First-principles data

crystal	symmetry	theory	atomic volume [Å^3/atom]	observed
YbPd2Si2	I4/mmm	r2SCAN	17	-
Ca1 P1 Sb1 Sr1 Zn1	Cmc2$_1$, #36	r2SCAN+rVV10	27	-
Cl6 Fr2 K1 Sc1	Fm$\bar{3}$m, #225	r2SCAN+rVV10	32	-
Cs2Rb2CdAs2	R-3m	r2SCAN+rVV10	45	-
SrLa3Ru	Cmmm	r2SCAN	38	-
Pa2 Se6 Zr1	C2/m, #12	r2SCAN+rVV10	30	-
Ge1 Np1 Se3 Tl1	P2$_1$/m, #11	r2SCAN+rVV10	29	-
Ca2 H7 K3	I4/mmm, #139	r2SCAN	19	-
Br8 Cs1 Hg2 In1	P$\bar{1}$, #2	r2SCAN+rVV10	33	-
Ga5 Ru6 V1	Immm, #71	r2SCAN	13	-
RaGa2GeSe6	P1	r2SCAN+rVV10	27	-
Ir1 Rb1 Te2	R$\bar{3}$m, #166	r2SCAN+rVV10	29	-
Ti5NbIr2	P-4m2	r2SCAN	16	-
Ba6Pd2Zn	P-31m	r2SCAN	48	-
La3 Te8 Y4	C2/m, #12	r2SCAN+rVV10	33	-
Bi1 Zr1	P4/nmm, #129	r2SCAN+rVV10	25	Bi1 Zr1 (Cmcm): volume 24.80 Å³/atom (293 K, diffraction)
Co1 F7 Y1	P2$_1$/c, #14	r2SCAN+U	13	-
Ce1 Na1 O6 Ti2	Pmn2$_1$, #31	r2SCAN+U	11	-
Cs2 F6 K1 Tl1	Fm$\bar{3}$m, #225	r2SCAN	21	-
Ti6ZnSb	P-6m2	r2SCAN	17	-
K2NaCeF8	I-4m2	r2SCAN	16	-
Cs1 Ge1 Pu1 Se4	P$\bar{1}$, #2	r2SCAN+rVV10	31	-
Mn2 Na3 Se6 Ti1	C2/m, #12	r2SCAN	22	-
Sb5 Y4 Zr1	I4/mmm, #139	r2SCAN+rVV10	28	-
Fr1 H1 Mn1 O10 P3	C2, #5	r2SCAN+U	15	-
C1 Co2 Rh1 Sc1	P4/mmm, #123	r2SCAN	12	-
Ca3 Pt4 Y1	I4/mmm, #139	r2SCAN	21	-
Ba3CeNp2O9	P-3m1	r2SCAN+U	18	-
B1 Fe1 Mo1	Cmcm, #63	r2SCAN	11	-
Ir1 Ni1 Ti2	Fm$\bar{3}$m, #225	r2SCAN	14	-
As1 Br1 Na6 O5	F$\bar{4}$3m, #216	r2SCAN	17	-
Ir1 Ni1 O6 Zn2	P2$_1$/c, #14	r2SCAN+U	10	-